tetragonal calcium lead titanium oxide CaPbTi2O6 [P4/mmm, #123]
functional: MACE-MPA-0 (machine-learned potential)
atomic volume: 12.1 Å3/atom

monoclinic Ge3 Ir2 Ni2 Si1 [Pm, #6], +3% biaxial strain in the (001) plane
functional: PET-OMAD-S (machine-learned potential)
atomic volume: 14.2 Å3/atom

Li5PS4Cl2 [Amm2], -1% biaxial strain in the (001) plane
functional: GGA-PBE
atomic volume: 18.8 Å3/atom

orthorhombic rubidium lithium chromium oxide RbLi2CrO3 [Cmcm, #63]
functional: PBE+U
atomic volume: 13.3 Å3/atom

cubic lead titanium tin oxide PbTi2SnO6 [Fm-3m, #225]
functional: GGA-PBEsol
atomic volume: 12.0 Å3/atom

monoclinic cadmium magnesium telluride Cd5MgTe6 [C2/m, #12]
functional: GGA-PBE
atomic volume: 29.4 Å3/atom

trigonal titanium molybdenum nitride TiMoN2 [P3m1, #156]
functional: GGA-PBE
atomic volume: 9.9 Å3/atom

hexagonal yttrium cobalt boride YCo3B2 [P6/mmm, #191], +3% biaxial strain in the (0001) plane
functional: GGA-PBE
atomic volume: 11.2 Å3/atom
measured: unstrained YCo3B2 (P6/mmm): volume 11.18 Å³/atom (diffraction)

tetragonal PdPb2 intermetallic [I4/mcm, #140], +1.5% biaxial strain in the (001) plane
functional: PET-OMat-S (machine-learned potential)
atomic volume: 24.8 Å3/atom
measured: unstrained PdPb2 (I4/mcm): volume 22.95 Å³/atom (diffraction)

alpha-germanium(IV) nitride, -1% uniaxial strain along [0001]
functional: GGA-PBE
atomic volume: 12.7 Å3/atom

trigonal calcium zinc arsenide CaZn2As2 [P-3m1, #164]
functional: GGA-PBE
atomic volume: 21.4 Å3/atom
measured: volume 21.03 Å³/atom (diffraction)

hexagonal ruthenium boride Ru2B3 [P6_3/mmc, #194]
functional: PET-MAD-S 1.6 (machine-learned potential)
atomic volume: 9.4 Å3/atom
measured: volume 9.36 Å³/atom (diffraction)

Na3LiBrCl3 [Imm2]
functional: GGA-PBE
atomic volume: 29.1 Å3/atom

cubic C3 Ge1 Si4 [P-43m, #215], +1% biaxial strain in the (001) plane
functional: CHGNet 0.3.0 (machine-learned potential)
atomic volume: 12.8 Å3/atom

hexagonal zinc(II) selenide [P6_222, #180]
functional: PBE+D3(BJ)
atomic volume: 20.4 Å3/atom
measured: ZnSe (F-43m): volume 22.76 Å³/atom (diffraction)

orthorhombic Ge2 Se3 Sn2 Te1 [Pmmm, #47]
functional: GGA-PBE
atomic volume: 26.7 Å3/atom